Simulation summary

DFT-PBEsol gives Ir substituting for Pt (next to 12 Pt) in Pt7Sn (space group Fm-3m) (1 in 28) an average DOS within approximately ±0.4 eV of the Fermi level of 0.972 states/eV per atom.

mBEEF predicts that V substituting for Ta (site 3 of 3) in TiTaC2 (space group P4mm) (1 in 12) has an average DOS within approximately ±0.4 eV of the Fermi level of 0.285 states/eV per atom.

DFT-r2SCAN predicts that neutral Se_i in Y8PSe4S3 (space group R-3m) (32-atom supercell) has an average DOS within approximately ±0.4 eV of the Fermi level of 0.346 states/eV per atom.

HISS predicts that Ti4Ta4C7N (space group Fdd2) (far pair) has an average DOS within approximately ±0.4 eV of the Fermi level of 0.220 states/eV per atom.

r²SCAN+SOC predicts that In_Ge in BaNiGe (space group Pnma) (1 in every 8 substituted) has an average DOS within approximately ±0.4 eV of the Fermi level of 0.584 states/eV per atom.

rVV10 gives ordered In0.5Al0.5Ag3 (space group P4/mmm) an average DOS within approximately ±0.4 eV of the Fermi level of 0.314 states/eV per atom.

rVV10 gives an ultrathin sheet of KOsOCl4 an average DOS within approximately ±0.4 eV of the Fermi level of 0.580 states/eV per atom, a spin polarisation near the Fermi level of -24.42 % and a largest local magnetic moment (spin contribution) of 0.446 μB.

DFT-r2SCAN predicts that Mg6BiSbN (space group F-43m) has an average DOS within approximately ±0.4 eV of the Fermi level of 0.394 states/eV per atom and a mixing enthalpy with respect to Fm-3m Mg6Bi2N and Fm-3m Mg6Sb2N of 3.218 meV atom⁻¹.

mBEEF gives Mn_Sn in Cr3Si-type Mo3Sn (1 in every 8 substituted) an average DOS within approximately ±0.4 eV of the Fermi level of 0.555 states/eV per atom, a spin polarisation near the Fermi level of -1.30 %, a total spin moment per cell of 3.492 μB and a largest local magnetic moment (spin contribution) of 3.552 μB.

DFT-PBEsol gives Ti_W in WRh3 (space group P6_3/mmc) (1 in every 6 substituted) an average DOS within approximately ±0.4 eV of the Fermi level of 0.660 states/eV per atom.

DFT-HSE06 predicts that MnCoGe (space group Pnma) has an average DOS within approximately ±0.4 eV of the Fermi level of 0.212 states/eV per atom, a spin polarisation near the Fermi level of 19.32 % and a largest local magnetic moment (spin contribution) of 3.707 μB. When it is measured, the ordered moment is 3.54 μB (for Mn, 1.2 K, neutron powder diffraction).

rev-vdW-DF2 gives Ti2MnPt2CuAl2 (space group P-4m2) an average DOS within approximately ±0.4 eV of the Fermi level of 0.524 states/eV per atom.

DFT (LDA) gives NiPtSi4 (space group P4/mmm) an average DOS within approximately ±0.4 eV of the Fermi level of 0.302 states/eV per atom.